Simulation summary

Q: What does r²SCAN give for MgAg2GeS4 [I-42m, #121]?
A: The density-of-states mass of the electrons is 0.24 mₑ, the density-of-states mass of the holes is 2.32 mₑ, the electrons' least distance to the next band, among the states near their edge is 1.83 eV, the electron mass in the lightest direction is 0.23 mₑ, the electron mass in the heaviest direction is 0.28 mₑ and the distance from the electrons' edge to the other spin's is 0.00 eV.

Q: What does HSE06, on the structure from r2SCAN+U give for Fe2SrO4 [Pnma, #62]?
A: The electronic permittivity is 5.09.

Q: What does HSE06+D3 give for SnONH [Pnma, #62]?
A: The volume is 10 Å³ per atom.

Task: estimate the r²SCAN result for Sc3LuLi4C2O4 [R-3m, #166].
Answer: energy of formation -2.0 eV per atom

Task: estimate the r²SCAN result for Ta3B2C [Cmmm, #65].
Answer: net moment 0.0 μB per atom

Task: estimate the PBEsol result for V2GaB [P63/mmc].
Answer: shear modulus 110 GPa and Young's modulus 273 GPa

Task: estimate the r2SCAN+U+rVV10 result for TiNi6O8 [Fm-3m, #225].
Answer: calculated least direct gap 3.46 eV

Q: What does HSE06 give for zinc germanium arsenide [Pna21, #33]?
A: The volume is 23 Å³ per atom.
Measurements on ZnGeAs2 (I-42d) find a volume of 22.40 Å³/atom (diffraction).

Q: What does r²SCAN give for Rb4Si5O12 [P42/n, #86] (temperature: 300)?
A: The lattice thermal conductivity in its best direction at 300 K by the Boltzmann equation in r2SCAN is 2.74 W/(m K), the mean lattice thermal conductivity with one isotope of each element at 300 K by the Boltzmann equation in r2SCAN is 1.75 W/(m K), the share of the heat-carrying phonons' scattering that is by four-phonon collisions at 300 K by the Boltzmann equation in r2SCAN is 10.0 %, the free path beyond which half of the heat is carried at 300 K by the Boltzmann equation in r2SCAN is 14.0 nm, the lattice thermal conductivity along a at 300 K by the Boltzmann equation in r2SCAN is 1.23 W/(m K) and the lattice thermal conductivity along b at 300 K by the Boltzmann equation in r2SCAN is 1.23 W/(m K).

Q: What does r2SCAN+rVV10 give for tantalum oxide dichloride [C2/m, #12]?
A: The calculated band gap is 1.1 eV.

Task: estimate the Boltzmann equation in the hybrid HSE06 result for Al4Be6Si8C11N4 [P3m1, #156] (temperature: 300).
Answer: mean lattice thermal conductivity at 300 K by the Boltzmann equation in HSE06 123.74 W/(m K), mean width of the phonons, as a share of their frequency, at 300 K by the Boltzmann equation in HSE06 0.31 % and share of the lattice thermal conductivity that is tunnelling between modes at 300 K by the Boltzmann equation in HSE06 0.45 %

Task: estimate the r2SCAN, from the optical spectrum result for Al14Zn3Ta2Si [R-3m, #166].
Answer: plasma energy of the free electrons 4.47 eV